## UPd2Si2 (I4/mmm)
r2SCAN meta-GGA results
average volume per atom: 17.1 A^3/atom
lab value: volume = 17.67 Å³/atom (diffraction)

## LuZnSn2 (P4/nmm)
PET-OMAD-S (machine-learned potential) results
average volume per atom: 21.8 A^3/atom